First-principles data

Zr2CoNi3Ge3 (Amm2), -1% biaxial strain in the (001) plane / r²SCAN / cell volume per atom 14.0 Å³/atom
C15 uranium dialuminide, +2% [001] uniaxial strain / TM / cell volume per atom 18.7 Å³/atom
Ba3CaPb2O9 (P-3m1, no. 164) / r²SCAN / cell volume per atom 16.2 Å³/atom
Hf2LiNi3Al2 (P3m1) / MACE-MPA-0 (machine-learned potential) / cell volume per atom 14.7 Å³/atom
Fe7Pb (I4/mmm, no. 139) / r²SCAN / cell volume per atom 13.2 Å³/atom
Fe2Ni (P-3m1, no. 164) / EAM (force field) / cell volume per atom 11.0 Å³/atom
Hf4Pt2In5 (P2/m, no. 10), (001) biaxial strain, ε = -0.75% / r²SCAN / cell volume per atom 20.8 Å³/atom
Hf3PtTe8 (P-3m1, no. 164) / rev-vdW-DF2 / cell volume per atom 28.9 Å³/atom
NaHg2GaS4 (I-42m, no. 121), (001) biaxial strain, ε = +1.5% / r²SCAN / cell volume per atom 24.5 Å³/atom
InGa2Al3As6 (P3m1) / AM05 / cell volume per atom 24.2 Å³/atom
Pt3Ni3Ge4 (Cm, no. 8) / PBEsol / cell volume per atom 14.4 Å³/atom
Ba7Ga3O2 (Cmmm, no. 65) / SevenNet-l3i5 (machine-learned potential) / cell volume per atom 33.1 Å³/atom
ordered HfPdSi0.5Ge1.5 (Amm2, no. 38) / r²SCAN+rVV10 / cell volume per atom 17.0 Å³/atom
FeBSi (C2/m, no. 12) / MACE-MPA-0 (machine-learned potential) / cell volume per atom 9.8 Å³/atom
Sr4Al6O12Te (I-43m, no. 217) / r²SCAN / cell volume per atom 18.0 Å³/atom
ZnGa2SnO6 (R3, no. 146), +3% [11-20] uniaxial strain / r²SCAN / cell volume per atom 10.6 Å³/atom
vacancy-ordered double perovskite rubidium hexabromopalladate / PET-OMat-S+D3(BJ) (machine-learned potential) / cell volume per atom 30.9 Å³/atom [measured: volume 27.94 Å³/atom (diffraction)]
CdHg2S2Se (Cmc21) / HSE06 / cell volume per atom 27.0 Å³/atom
Ga2CrTeO8 (Cmmm, no. 65) / PET-OMat-S (machine-learned potential) / cell volume per atom 10.7 Å³/atom
ordered Cs2KSb0.5P0.5 (P-6m2, no. 187), +1% [0001] uniaxial strain / r²SCAN / cell volume per atom 47.0 Å³/atom
Ir7Pb (Fm-3m, no. 225) / r²SCAN / cell volume per atom 15.2 Å³/atom
YCu4Al2 (I4/mmm), -3.6% biaxial strain in the (001) plane / PET-MAD-S 1.6 (machine-learned potential) / cell volume per atom 13.9 Å³/atom
C10H6Cl2N2S2 (P-1, no. 2), pressure: 3 GPa / r²SCAN+D3(BJ) / cell volume per atom 10.7 Å³/atom [measured: C10H6Cl2N2S2 (P-1) at ambient pressure: volume 12.72 Å³/atom (153 K, diffraction)]
ZrPt6Ag (P4/mmm, no. 123), (001) biaxial strain, ε = +2.4% / MS-PBEl / cell volume per atom 15.9 Å³/atom